Computed values

Calculations on stannite-type HgCu2SiTe4 with DFT (r2SCAN) yield a volume of 28.0 Å³ per atom.

With HISS+SOC, we obtain for Ir3Mg2Sb (P-3m1, no. 164) a volume of 15.0 Å³ per atom.

With PET-OMat-S (machine-learned potential), we obtain for Fe2Mn3 (P4/mmm, no. 123) a volume of 11.2 Å³ per atom.

With hybrid DFT (HSE06), we obtain for Ti7NbC4 (R3m) a volume of 13.3 Å³ per atom.

Calculations on SnPtLi2 (F-43m, no. 216) with AM05 yield a volume of 15.4 Å³ per atom.

Calculations on AuAg2Y2Ca (I4mm, no. 107) with DFT (PBEsol) yield a volume of 23.1 Å³ per atom.

Calculations on Rh (P63/mmc) (+2% biaxial strain in the (0001) plane) with PET-OMat-S (machine-learned potential) yield a volume of 14.4 Å³ per atom. Measurements on unstrained Rh (Fm-3m) find a volume of 13.75 Å³/atom (diffraction).

Calculations on Zr2In2Ag2TeSe5 (Pm, no. 6) with DFT (PBEsol) yield a volume of 24.9 Å³ per atom.

Calculations on WNbSiC3 (P3m1, no. 156) (+1.6% (10-10) biaxial strain) with r²SCAN-L yield a volume of 12.7 Å³ per atom.

Calculations on GaRh2Ta (P4/mmm, no. 123) with PET-MAD-S 1.6 (machine-learned potential) yield a volume of 14.6 Å³ per atom.

Calculations on Ta6VTi (P4/mmm, no. 123) with DFT (r2SCAN) yield a volume of 17.4 Å³ per atom.

Calculations on In2BiTe (R-3m) with DFT (r2SCAN) yield a volume of 30.4 Å³ per atom.

Calculations on MgBaOPo (P6_3mc, no. 186) with DFT (PBEsol) yield a volume of 27.7 Å³ per atom.

Calculations on MgHfRuAu (F-43m) with DFT (PBEsol) yield a volume of 16.8 Å³ per atom.

With DFT (PBEsol), we obtain for Mo3Ta4Nb2 (P-3m1, no. 164) a volume of 16.7 Å³ per atom.

With hybrid DFT (HSE06), we obtain for SnCoFe2 (F-43m, no. 216) a volume of 14.4 Å³ per atom.

Calculations on CsNa2P (Pmmn) with DFT (PBEsol) yield a volume of 31.0 Å³ per atom.

With hybrid DFT (HSE06), we obtain for ZnNiLa2 (Amm2, no. 38) (under 3 GPa) a volume of 24.5 Å³ per atom.

Calculations on Al2ZnSeTe3 (P1, no. 1) (-1.5% strain applied along the [001] axis) with vdW-DF-C09 yield a volume of 28.6 Å³ per atom.

Calculations on Ni2MgP2 (Fmmm, no. 69) with DFT (LDA) yield a volume of 12.8 Å³ per atom.

Calculations on orthorhombic NiGe (Pnma) (+0.8% biaxial strain in the (010) plane) with DFT (PBEsol) yield a volume of 13.2 Å³ per atom. In the lab, unstrained NiGe (Pnma) shows a volume of 13.40 Å³/atom (diffraction).

Calculations on Al9PtMoW (P312, no. 149) with MS0 yield a volume of 15.1 Å³ per atom.

Calculations on ZnMgSrN2 (I4mm, no. 107) with hybrid DFT (HSE06) yield a volume of 16.2 Å³ per atom.

With PET-MAD-S 1.6 (machine-learned potential), we obtain for YRhC2 (Amm2) (+1% uniaxial strain along [010]) a volume of 13.3 Å³ per atom.